DFT results

Crystal; Space group; Case; Method; Remark; Result; lab value
tungsten vanadium carbide (WV3C4); P-6m2, No. 187; on the lattice of WMo3C4; DFT-r2SCAN; doubtful; "basal-plane ρe-ph at room temperature 107.1 μΩ cm; phonon-limited resistivity along the c axis at room temperature 129.7 μΩ cm; electron-phonon coupling parameter 1.475; mean free path le of conduction electrons at room temperature 1.006 nm"; -
indium niobate; P2_12_12, No. 18; -; MS1; -; cell volume per atom 12 Å^3/atom; InNbO4 (P2/c): volume = 11.96 Å³/atom (diffraction)
Bi2Sb2STe5; R3m, No. 160; -; DFT (LDA); -; conduction-band effective mass 0.19 m0; -
cadmium cyanamide; R-3m, No. 166; +3% shear strain between [0001] and [11-20]; DFT-r2SCAN; -; "E_strained − E_unstrained 0.437 meV per atom; τ_shear 0.312 GPa"; -
Mg3ZnO4; Cmmm; +1% biaxial strain in the (001) plane; B3LYP; -; theoretical E_gap 5.6 eV; -
W-Co compound WCo5; P-62m, No. 189; -; DFT-HSE06; -; magnetization M 1.5 μ_B/atom; -
bismuth gallium oxide (BiGaO3); Pmc2_1, No. 26; -; DFT-PBEsol; -; Debye characteristic temperature from elastic data 352.9 K; -
iron platinum; Fddd, No. 70; -; BEEF-vdW; -; magnetization M 1.7 μ_B/atom; FePt (P4/mmm): saturation moment per atom = 1.7 μB (magnetization)
MgBaSO; Cmcm, No. 63; -; DFT-r2SCAN; -; cell volume per atom 20 Å^3/atom; -
indium phosphide; P4/nmm, No. 129; -; rVV10; -; cell volume per atom 24 Å^3/atom; InP (F-43m): volume = 25.03 Å³/atom (diffraction)
Sr-Ag-Au compound SrAg2Au; R3m, No. 160; -; DFT-r2SCAN; -; cell volume per atom 25 Å^3/atom; -
Al2Li2SSe3; C2, No. 5; -; DFT-r2SCAN; -; softest optical mode frequency at q = 0 (negative if unstable) 87.63 cm⁻¹; -